We ran DFT-PBEsol on In5AlP4As2 (P3m1, No. 156) (-2% equibiaxial strain in (0001)) and found that its volume is 24.6 Å³ per atom.
When Al2NP (P-4m2, No. 115) is calculated with DFT (r2SCAN), the formation energy is -0.87 eV per atom.
When CsKCoF5 (Cmcm) is calculated with PBE+U, the formation energy is -2.63 eV per atom.
We ran rev-vdW-DF2 on ScBN2 (Pmm2) and found that its volume is 10.2 Å³ per atom.
We ran DFT-PBE on MgCdNF (P3m1, No. 156) (at the lattice parameters of MgZnNF) and found that its calculated band gap is 0.00 eV.
When Hf2TiS6 (C2/m) (+1% biaxial strain in the (001) plane) is calculated with r2SCAN+D3(BJ), the volume is 21.5 Å³ per atom.
When Janus SnSSe is calculated with GW (G0W0 from PBE), the calculated smallest direct gap is 1.871 eV.
We ran DFT-PBE on GeSb2Se4 (R3m) (remark: doubtful: the gap is so narrow that the bands may be inverted) and found that its electron effective mass is 0.18 electron masses.
When Ca4CSI2 (C2/m, No. 12) is calculated with MACE-MPA-0 (machine-learned potential), the volume is 26.8 Å³ per atom.
We ran DFT-PBEsol on La3YC (Pm-3m, No. 221) and found that its lowest optical phonon at the zone centre (negative if imaginary) is 60.99 cm⁻¹.
We ran HSE06@PBE on SiO2 (C2, No. 5) (at 5 GPa) and found that its calculated smallest direct gap is 7.743 eV. As measured, SiO2 (P42/mnm) at ambient pressure has an optical gap of 8.75 eV (single crystal, 290 K, optical absorption threshold).
We ran MACE-MPA-0 (machine-learned potential) on LiZr2NiIn (Cmmm, No. 65) (-0.5% equibiaxial strain in (001)) and found that its volume is 18.6 Å³ per atom.
When TaNO (C2/m, No. 12) (-0.8% equibiaxial strain in (001)) is calculated with DFT-PBEsol, the electron effective mass is 1.07 electron masses.
We ran DFT-PBEsol on KFeF3 (I4/mcm, No. 140) and found that its density of states within about 0.2 eV of the Fermi level is 0.790 states/eV per atom and its spin polarisation near the Fermi level is -100 %.
We ran DFT-PBE on GaAlP2 (P-4m2) (-0.8% uniaxial strain along [100]) and found that its lattice constant c is 5.520 Å, its density is 3.170 g/cm³, its mean distance to the nearest neighbour is 2.377 Å, its shortest distance from Al to its first shell of neighbours is 2.374 Å, its longest distance from Al to its first shell of neighbours is 2.380 Å and its mean transverse strain is 0.184 %.
When TaW4CN4 (P-6m2, No. 187) (+3% equibiaxial strain in (0001)) is calculated with DFT (r2SCAN), the calculated band gap is 0.00 eV.
We ran SevenNet-l3i5 (machine-learned potential) on Ru2WVO8 (Cmmm, No. 65) and found that its shear modulus (Hill average) is 72.90 GPa, its Young's modulus (Hill average) is 197.4 GPa, its Poisson's ratio (Hill average) is 0.354, its longitudinal speed of sound in a polycrystal is 6.766 km/s, its transverse speed of sound in a polycrystal is 3.219 km/s and its elastic Debye temperature is 483.1 K.
We ran rev-vdW-DF2 on ScGe2SbTe5 (P3m1) (+1.2% biaxial strain in the (0001) plane) and found that its hole mass (harmonic mean over directions) is 0.128 m_e, its energy relative to the unstrained cell is 1.995 meV/atom and its mean in-plane stress, positive in tension is 0.931 GPa.
We ran DFT-PBEsol on Rb2HgF4 (I4/mmm, No. 139) (at 1.5 GPa) and found that its electron effective mass is 0.60 electron masses.
When 1T-SnSe2 (P-3m1) (+1.5% uniaxial strain along [1-100]) is calculated with HSE06@PBE, the calculated band gap is 0.82 eV. Measurements on unstrained SnSe2 (CdI2 type (C6), P-3m1) find a band gap of 1.0 eV (indirect).
When pyrophanite (MnTiO3) (R-3) is calculated with hybrid DFT (HSE06), the calculated band gap is 3.12 eV.
We ran r2SCAN+D3(BJ) on CdSSe4 (Pmn21, No. 31) (under uniaxial strain of +1.6% in the [100] direction, other dimensions fixed) (remark: doubtful) and found that its electron effective mass is 0.54 electron masses.
We ran GFN1-xTB (tight binding) on Al2PAs (Pm, No. 6) (remark: without LO-TO splitting) and found that its highest zone-center phonon is 411 cm⁻¹.
When CaCd2P2 (P-3m1, No. 164) is calculated with hybrid DFT (HSE06), the calculated band gap is 1.66 eV. In the lab, it shows a band gap of 1.58 eV (powder, photoluminescence).
We ran DFT-PBEsol on CdIn2Se4 (Aem2, No. 39) (at the lattice parameters of ZnIn2Se4) and found that its electron effective mass is 0.08 electron masses. Measurements on unstrained CdIn2Se4 (phase not stated) find an electron mass of 0.15 m_e (approximate, nearly independent of composition across the CdIn2Se4-CdIn2Te4 alloys, thermoelectric power).
We ran DFT (r2SCAN) on wurtzite InN (P63mc, No. 186) and found that its volume is 15.6 Å³ per atom. In experiments on InN (P63mc), the volume is 15.39 Å³/atom (diffraction).
When SnSi3O8 (C2, No. 5) (-1% equibiaxial strain in (001)) is calculated with DFT-PBE, the calculated band gap is 3.44 eV.
We ran DFT-PBE on LuSc2N3 (Immm) (+2.4% uniaxial strain along [001], other dimensions held) and found that its lowest optical phonon at the zone centre (negative if imaginary) is 147.1 cm⁻¹.
We ran DFT-PBEsol on GeSi2N4 (P21/m, No. 11) and found that its volume is 11.1 Å³ per atom.
When wurtzite CdTe (P63mc, No. 186) (-2% equibiaxial strain in (0001)) is calculated with DFT-PBE (remark: without LO-TO splitting), the highest zone-center phonon is 138 cm⁻¹. When unstrained CdTe (F-43m) is measured, the highest zone-centre phonon is 141 cm⁻¹ (Raman scattering).
We ran DFT-PBEsol on GeSi4C5 (R3m, No. 160) and found that its density of states within about 0.2 eV of the Fermi level is 0.186 states/eV per atom.
We ran BLYP on Ni2NH (P-4m2, No. 115) and found that its calculated band gap is 0.00 eV.